Calculated properties

Li3LaSb2 [P-3m1] (cell parameters taken from Li3LaBi2) was studied in LC-ωPBE, where its theoretical bandgap energy equals 4.21 eV. Ba2Bi3 [Immm] ((001) plane strained biaxially by +1%) was studied in r2SCAN+D3(BJ), where its cell volume per atom equals 39.1 Å³ per atom. Experiment gives unstrained Ba2Bi3 (Immm) a volume of 38.43 Å³/atom (293 K, diffraction). RbCsAg4P2 [I-4m2] was studied in AM05, where its electron effective mass m* equals 0.24 mₑ. AgInSe2O8 [C2/m] was studied in HSE06 hybrid DFT, where its theoretical minimum direct band gap equals 2.964 eV and its hole effective mass (harmonic mean over directions) equals 3.557 mₑ.